## LuTaO₄ (#31)
DFT-PBEsol results
remark: doubtful
formation energy per atom: -3.1 eV/atom

## LuMnPb4 (P2/m)
DFT-PBE results
maximum site-projected spin moment: 3.550 μB

## ScAl₃O₆ (#8), +1.2% equibiaxial strain in (100)
DFT (r2SCAN) results
remark: doubtful
conduction-band effective mass: 1.47 mₑ

## B13Ge2 (R-3m)
PET-OMAD-S (machine-learned potential) results
elastic modulus C44: 73.13 GPa
Poisson's ratio (Hill): 0.237
longitudinal wave speed cL in a polycrystal: 8.687 km s⁻¹
polycrystalline shear wave velocity: 5.097 km s⁻¹
Debye temperature (elastic): 799.1 K

## Rh₂NiCu (#8), +1.5% [100] uniaxial strain, lateral dimensions fixed
DFT (r2SCAN) results
DOS within ~0.2 eV of EF: 1.381 states/eV per atom
mean carrier speed at the Fermi energy: 2.178 10⁵ m/s

## ScAlO₃ (#167)
DFT-PBE results
remark: doubtful: the cell is unstable against strain in DFT
elastic modulus C11: 216.1 GPa
elastic modulus C12: 352.1 GPa
elastic modulus C13: 82.40 GPa
elastic modulus C33: 298.8 GPa
elastic modulus C44: 94.97 GPa

## ZrHfO₄ (#119)
HSE06@PBE results
calculated minimum direct band gap: 6.303 eV

## Pb₅Ga₃ (#47)
revTPSS results
remark: doubtful: it includes the strain energy of another functional's geometry
formation energy per atom: 0.1 eV/atom

## CuH (#186)
DFT-PBE results
atomic volume: 8 Å^3/atom
observed: volume = 8.36 Å³/atom (diffraction)

## Ir₂TlGe₂ (#164)
optB86b-vdW results
remark: doubtful: it includes the strain energy of another functional's geometry
formation energy per atom: 0.1 eV/atom

## In2Ga3AlSb6 (Pmm2), +2.4% biaxial strain in the (100) plane
PET-MAD-S 1.6 (machine-learned potential) results
energy difference ΔE with respect to the unstrained lattice: 10.23 meV/atom
mean biaxial stress (tension positive): 2.156 GPa

## CaZn2Ga2 (P4/nmm), on the lattice of BaZn2Ga2
DFT-PBEsol results
calculated electronic band gap: 0.0 eV

## GeSSe (#7)
DFT (LDA) results
remark: doubtful: it includes the strain energy of another functional's geometry
formation energy per atom: -0.3 eV/atom

## MnFeBr₄, 2D form, in-plane uniaxial ε = +1%, ⊥ shortest lattice translation
DFT-PBE results
remark: doubtful: it includes the strain energy of another functional's geometry
energy difference ΔE with respect to the unstrained lattice: -1.832 meV/atom

## SnTiN₂ (#166)
DFT-PBEsol results
formation energy per atom: -0.6 eV/atom

## Sc2YN3 (P-3m1)
DFT-PBE results
density ρ: 4.857 g/cc
average nearest-neighbor distance: 2.311 Å
lattice parameter a: 3.290 Å
c: 8.054 Å
average nearest-neighbor distance at the 6-coordinate Y site: 2.388 Å

## InGaCuO₄ (#160), +0.75% strain applied along the [112̄0] axis
DFT-PBEsol results
DOS within ~0.2 eV of EF: 0.320 states/eV per atom
DOS spin polarization near EF: -85.00 %
maximum site-projected spin moment: 0.594 μB

## Cs (#229), -2.4% strain applied along the [001] axis
DFT-PBEsol results
calculated electronic band gap: 0.0 eV
observed: unstrained Cs (bcc, Im-3m): band gap = 0 eV (a metal, no gap)

## Cd₂SSe (#166)
DFT-PBEsol results
lattice parameter a: 3.901 Å
c: 19.16 Å
density ρ: 6.626 g/cc
average nearest-neighbor distance: 2.743 Å

## Ga₃AlN₂P₂ (#156)
DFT-PBEsol results
lattice parameter a: 3.480 Å
c: 11.65 Å
density ρ: 4.433 g/cc
average nearest-neighbor distance: 2.062 Å

## Ga₅AlN₆ (#156), -2.4% equibiaxial strain in (101̄0)
SevenNet-0 (machine-learned potential) results
atomic volume: 11 Å^3/atom

## Zr₂AuCuSi₄ (#115)
PET-MAD-S 1.6 (machine-learned potential) results
remark: without LO-TO splitting
highest-frequency Γ mode without LO–TO splitting: 343 cm^-1

## Zn₂SSe (#160), -0.8% strain applied along the [0001] axis
DFT-PBEsol results
atomic volume: 21 Å^3/atom

## Ba2HfPbO6 (P4/mmm)
DFT (r2SCAN) results
atomic volume: 15 Å^3/atom

## HfCrFe₂ (#123), -1.2% strain applied along the [001] axis
PET-MAD-S 1.6 (machine-learned potential) results
atomic volume: 13 Å^3/atom

## Bi₂Se₂Te, 2D form, in-plane εxx = εyy = -2%
DFT-PBE results
energy difference ΔE with respect to the unstrained lattice: 6.687 meV/atom
mean normal membrane stress (tension positive): -1.629 N/m

## CdHgS₂ (#156), -2% strain applied along the [112̄0] axis
PET-OMat-S (machine-learned potential) results
atomic volume: 26 Å^3/atom

## Y₄BiAsO₄ (#12)
vdW-DF results
calculated electronic band gap: 0.0 eV

## TiRhAl₂ (#166)
DFT-PBE results
atomic volume: 16 Å^3/atom

## MgZn₂O₃ (#8), (100) biaxial strain, ε∥ = +2.4%, ε⊥ = 0
HSE06@PBE results
calculated electronic band gap: 3.2 eV
observed: MgZn2O3 (alloy, P63mc): band gap = 3.99 eV (film, optical transmission)

## Mo₄SSe₇ (#156), (0001) biaxial strain, ε∥ = +1%, ε⊥ = 0
PBE+D3(BJ) results
direction-averaged hole mass mh (harmonic mean): 1.003 mₑ
energy difference ΔE with respect to the unstrained lattice: 2.452 meV/atom
mean biaxial stress (tension positive): 2.231 GPa

## WMoS2Se2 (Cm)
PBE+rVV10L results
calculated electronic band gap: 0.7 eV
observed: WMoS2Se2 (alloy, P63/mmc): optical gap = 1.74 eV (nanostructure, UV-Vis absorbance)